Calculated properties

SnGeS$_2$Se$_2$ (space group No. 6), sheet, 1 layer by rev-vdW-DF2 (remark: doubtful) -> ionisation energy 6.01 eV
Ge5Si (space group Cm), neutral Ge vacancy (next to 2 Ge and 2 Si), 30-atom cell, Si-rich by PET-MAD-S 1.6 (machine-learned potential) -> energy of formation 3.14 eV
MnPSe3 (space group C2/m), sheet, 2 layers by DFT (LDA) -> work function 5.02 eV
Pt3CuAl4 (space group R3), In substituting for Al (next to 1 Cu and 6 Pt), 1 in 16 by DFT-PBE -> electronic density of states near the Fermi level (within about 0.4 eV) 0.214 states/eV per atom
KB3H3 (space group Fm-3m) by SCAN -> volume 11.9 Å³/atom [observed: volume 12.33 Å³/atom (diffraction)]
MgZn4O5 (space group R3m) by PBEsol+D3(BJ) -> elastic tensor component C$_{13}$ 105.7 GPa, elastic tensor component C$_{33}$ 212.6 GPa, elastic tensor component C$_{44}$ 26.86 GPa, VRH Poisson's ratio 0.398
SnGeO$_4$(010) (space group No. 14), 7.5 Å film by PBE0@PBE -> calculated electronic band gap 3.21 eV
Mg2ZrO4 (space group Imma), neutral O vacancy (next to 2 Mg and 2 Zr), 28-atom cell by DFT (LDA) -> calculated largest gap near E$_F$ 2.173 eV, calculated highest occupied to lowest unoccupied eigenvalue gap 1.009 eV
SnGe$_3$S$_6$Se$_2$ (space group No. 166) by DFT (LDA) -> calculated electronic band gap 0.00 eV
rhombohedral Sb2Te3 (space group R-3m), sheet, 1 layer by PBE+D3(BJ) -> average electron effective mass 0.10 m₀
Cs$_3$RbH$_4$ (space group No. 221) by SCAN (remark: doubtful: it includes the strain energy of another functional's geometry) -> energy of mixing ΔE$_{mix}$ (reference states: RbH and CsH, both in space group Fm$\bar{3}$m) 9.379 meV atom⁻¹
Ru3Ni (space group Cmc21) by DFT-PBE -> formation energy from the elements 0.09 eV atom⁻¹
Pt$_3$Zn, (111) film, about 9 Å thick, with Ga for the outermost Zn by DFT-PBEsol -> work function 5.17 eV
zinc blende GaSb(110), 6.6 Å film by DFT-PBE -> surface energy per unit area 0.47 J m-2
CdZrN$_2$(10$\bar{1}$0) (space group No. 166), 3.8 Å film by HSE06@PBE -> calculated minimum vertical band gap 1.282 eV
TaNbN$_2$ (space group No. 25) by revPBE -> electronic density of states near the Fermi level (within about 0.4 eV) 0.086 states/eV per atom
FeB-type TiSi by DFT (LDA) -> electronic density of states near the Fermi level (within about 0.2 eV) 0.290 states/eV per atom
Cs$_2$CuF$_6$ (space group No. 225), F-site O ($\mathrm{O_{F}}$), 16.7% O by DFT-r2SCAN (remark: doubtful) -> electronic density of states near the Fermi level (within about 0.4 eV) 0.521 states/eV per atom, electron spin polarization in an energy window around E$_F$ 22.46 %
1T-HfS$_2$ (space group No. 164), sheet, 1 layer by rev-vdW-DF2 -> calculated minimum vertical band gap 2.064 eV
L12 TiZn3 (space group Pm-3m), (111) surface, 13.4 Å film by RPBE -> work function 3.02 eV
NaLi3Nb4O12 (space group R3) by SevenNet-l3i5 (machine-learned potential) -> Voigt–Reuss–Hill shear modulus 32.35 GPa, aggregate Young's modulus Y (VRH) 85.19 GPa, maximum phonon frequency at Γ (simulation cell) 766.6 cm-1, energy of mixing ΔE$_{mix}$ (reference states: LiNbO$_3$ and NaNbO$_3$, both in space group R$\bar{3}$) 5.150 meV atom⁻¹, VRH Poisson's ratio 0.317, speed of sound (longitudinal, polycrystalline) 5.386 km/s
TiTa$_2$NbO$_8$(010) (space group No. 44), 6.9 Å film by DFT-r2SCAN -> electronic density of states near the Fermi level (within about 0.2 eV) 0.248 states/eV per atom, electron spin polarization in an energy window around E$_F$ 10.94 %
HfTiO$_4$(100) (space group No. 5), 9.7 Å film by DFT-HSE06 -> calculated minimum vertical band gap 4.687 eV
In$_2$GaP$_3$ (space group No. 36) by DFT-PBE -> K$_0$ 65 GPa